Computed values

crystal, symmetry, case, experiment, functional, remark, result
trigonal YOF, -, -, band gap = 7.2 eV (powder), HSE06 hybrid DFT, -, computed band gap 6.7 eV
AlPO4 with the CAN topology at 380 K and 8 bar, -, Cl2 only, -, VASP (PBE-D3), -, heat of adsorption 40.2 kJ/mol; barrier through the crystal 0.347 RT; log10 of the Henry constant in mmol/(g bar) 1.65
Cs3PtH5, No. 127, -, -, "PET-MAD corrected by r2SCAN, by classical dynamics", an upper limit, "log10 of H's tracer diffusion coefficient (or its upper limit) at 600 K with 2% of its sites empty, in dynamics under a potential corrected by DFT -7.76 cm²/s; log ionic conductivity of H (or its upper limit) at 600 K with 2% of its sites empty -2.94 log₁₀ of S/cm"
PdTaVS6, No. 8, -, -, r2SCAN+rVV10, -, energy of formation -0.9 eV per atom
BaInGeH, No. 156, -, -, r2SCAN+rVV10, -, volume 24 Å³ per atom
Pd3Sb2Se2, No. 164, -, -, r2SCAN meta-GGA, -, energy of formation -0.4 eV per atom
AgAlSeS, No. 24, -, -, r2SCAN+D4, -, volume 23 Å³ per atom
RbGeBr3, No. 11, -, RbGeBr3 (perovskite): band gap = 2.74 eV, HSE06 hybrid DFT, -, computed band gap 4.0 eV